First-principles data

* C24H26N6O4 [P-1]: HSE calculated minimum direct band gap 4.06 eV, calculated band gap including spin-orbit coupling 4.02 eV
* C5H4CuN2O4 [P21/c]: HSE calculated minimum direct band gap 3.83 eV
* FrVMo2O8 [P-3m1]: HSE calculated minimum direct band gap 2.67 eV, calculated band gap including spin-orbit coupling 2.58 eV
* Rb2ReBr5Cl [I4mm]: HSE calculated minimum direct band gap 2.87 eV
* Co2(PO4)Cl [C2/c]: HSE calculated minimum direct band gap 4.54 eV
* CsLaGeI6 [P312]: HSE calculated minimum direct band gap 3.59 eV, calculated band gap including spin-orbit coupling 3.40 eV, calculated minimum direct band gap with spin-orbit coupling 3.42 eV
* Ag4ZrS4 [I-42m]: HSE calculated minimum direct band gap 2.86 eV, calculated band gap including spin-orbit coupling 2.24 eV
* CoScTe [F-43m]: HSE calculated minimum direct band gap 1.71 eV, calculated band gap including spin-orbit coupling 1.25 eV, calculated minimum direct band gap with spin-orbit coupling 1.58 eV
* Ba3CaTe4 [P2/c]: HSE calculated minimum direct band gap 2.26 eV, calculated band gap including spin-orbit coupling 1.97 eV, calculated minimum direct band gap with spin-orbit coupling 1.97 eV
* Tl3Er2TmTe6 [C2/m]: HSE (remark: 4f levels left out) calculated minimum direct band gap 1.50 eV, calculated band gap including spin-orbit coupling 0.83 eV, calculated minimum direct band gap with spin-orbit coupling 1.24 eV
* AuGaTe2 [Pna21]: HSE calculated minimum direct band gap 0.46 eV, calculated band gap including spin-orbit coupling 0.25 eV, calculated minimum direct band gap with spin-orbit coupling 0.25 eV
* Fr2RbCoF6 [Immm]: HSE calculated minimum direct band gap 4.09 eV, calculated band gap including spin-orbit coupling 4.02 eV
* Rb3Sr2PaTe6 [C2/m]: HSE calculated minimum direct band gap 2.37 eV, calculated band gap including spin-orbit coupling 2.06 eV, calculated minimum direct band gap with spin-orbit coupling 2.13 eV
* Mg5TeSe4 [I-4m2]: GW (G₀W₀@r2SCAN) calculated minimum direct band gap 3.89 eV, quasiparticle residue at the top of the valence band 0.79, quasiparticle weight at the conduction band minimum 0.82, calculated band gap including spin-orbit coupling 3.66 eV, calculated minimum direct band gap with spin-orbit coupling 3.66 eV
* ZnFeP2O7 [P-1]: HSE calculated minimum direct band gap 4.11 eV
* perovskite DyFeO3: r2SCAN+U (remark: 4f levels left out) calculated minimum direct band gap 2.68 eV; vs lab value: DyFeO3 (Pnma): band gap = 2.1 eV (nanostructure)